Compound & Symmetry & System & Method & Remark & Highest zone-center phonon [cm⁻¹] & observed \\
\hline
PbTiO$_{3}$ & No. 11 & +1.5% biaxial strain in the (100) plane & r²SCAN & without LO-TO splitting & 801 & unstrained PbTiO3 (tetragonal perovskite, P4mm): highest zone-centre phonon 626.8 cm⁻¹ (ceramic, 300 K, unpolarised Raman) \\
HgSO$_{4}$ & No. 31 & - & r²SCAN & without LO-TO splitting & 1130 & - \\